First-principles data

CuInSSe (P3m1) was studied in PET-MAD-S 1.6 (machine-learned potential), where its cell volume per atom equals 23.0 A^3/atom.
Within PET-MAD-S 1.6 (machine-learned potential), Ge2 Se1 Sn1 Te2 (P3m1, #156) is found to have a cell volume per atom of 28.3 A^3/atom.
Within DFT (PBEsol), SnGe2O6 (C2/c) is found to have a cell volume per atom of 13.4 A^3/atom.
Hf1 N2 O1 Zr1 (Cm, #8) was studied in MACE-MPA-0+D3(BJ) (machine-learned potential), where its cell volume per atom equals 12.0 A^3/atom.
Within DFT (PBE), Ca2 La1 Sr1 (P4/mmm, #123) is found to have a cell volume per atom of 41.7 A^3/atom.
Hf1 O8 Sn2 Ti1 (Imm2, #44) was studied in RPBE, where its cell volume per atom equals 12.6 A^3/atom.
CuAgCd (Cmcm) was studied in PBE+D4, where its cell volume per atom equals 16.9 A^3/atom.
Al1 In3 P3 Sb1 (Pmm2, #25) was studied in PET-OMat-S (machine-learned potential), where its cell volume per atom equals 27.1 A^3/atom.
Within PET-OMat-S (machine-learned potential), Al4P3Sb (Cm) is found to have a cell volume per atom of 22.9 A^3/atom.
Within PBE+D3(BJ), Hf1 Se2 Ta1 Te2 (Pm, #6) is found to have a cell volume per atom of 24.5 A^3/atom.
Within DFT (PBEsol), In2Ga4ScAlO12 (P1) is found to have a cell volume per atom of 11.2 A^3/atom.
Within DFT (PBEsol), Bi1 Cu2 S4 Sb1 (Pmn21, #31) is found to have a cell volume per atom of 20.6 A^3/atom.
Within DFT (PBE), C12 Nb2 Si9 Ta1 (P31m, #157) is found to have a cell volume per atom of 11.5 A^3/atom.
strontium titanate (R3m, #160) was studied in PET-OMAD-S (machine-learned potential), where its cell volume per atom equals 11.8 A^3/atom. Measurements on SrTiO3 (Pm-3m) find a volume of 11.85 Å³/atom (diffraction).
Within r2SCAN meta-GGA, CuAu-ordered In0.5Ga0.5Sb is found to have a cell volume per atom of 32.0 A^3/atom.
Within WC, ordered CdSe0.25S0.75 (P-43m, #215) is found to have a cell volume per atom of 25.3 A^3/atom.
Within DFT (PBE), Cd6 S1 Se2 Te3 (Cm, #8) is found to have a cell volume per atom of 32.3 A^3/atom.
GdPtBi (F-43m) was studied in DFT (PBE), where its cell volume per atom equals 26.1 A^3/atom.
Within PET-OMat-S (machine-learned potential), Ba4 Pb3 S8 Sn1 (P1, #1) is found to have a cell volume per atom of 31.8 A^3/atom.
Within DFT (PBEsol), silicon-I is found to have a cell volume per atom of 20.0 A^3/atom. As measured, it has a volume of 20.02 Å³/atom (298 K, diffraction).
Within DFT-LDA, Cd3Hg2S2Te3 (Cm) is found to have a cell volume per atom of 29.1 A^3/atom.
Within DFT (PBEsol), Hf1 N4 Ti2 Zr1 (I4/mmm, #139) is found to have a cell volume per atom of 10.6 A^3/atom.
Within DFT (PBEsol), Al1 Mg1 Sc2 (Fm-3m, #225) is found to have a cell volume per atom of 20.2 A^3/atom.
Fe1 Ni1 Se2 (P-3m1, #164) was studied in DFT (PBEsol), where its cell volume per atom equals 14.3 A^3/atom.
Within DFT (PBE), cesium platinum iodide (Fm-3m, #225) is found to have a cell volume per atom of 46.1 A^3/atom. In the lab, Cs2PtI6 (Fm-3m) shows a volume of 38.59 Å³/atom (diffraction).
C3 Pb1 Si3 Sn1 (Pm, #6) was studied in PET-OMAD-S (machine-learned potential), where its cell volume per atom equals 15.6 A^3/atom.
Within DFT (PBEsol), sinoite (disilicon dinitride oxide) is found to have a cell volume per atom of 12.0 A^3/atom. When Si2N2O (Cmc21) is measured, the volume is 11.70 Å³/atom (diffraction).
Within DFT (PBE), C1 Ge1 Si1 Sn1 (R3m, #160) is found to have a cell volume per atom of 19.5 A^3/atom.
Within r2SCAN+D3(BJ), Pt1 S4 Sn1 (C2/m, #12) is found to have a cell volume per atom of 21.1 A^3/atom.
Within revTPSS, Ag3AsO4 (P-43n) is found to have a cell volume per atom of 14.5 A^3/atom. In the lab, Ag3AsO4 (P-43n) shows a volume of 14.31 Å³/atom (diffraction).
Within DFT (PBE), In3As2Sb (Cm) is found to have a cell volume per atom of 31.8 A^3/atom.
Within PET-OMat-S (machine-learned potential), ordered Mg0.5Zn0.5O (Cmmm, #65) is found to have a cell volume per atom of 12.9 A^3/atom.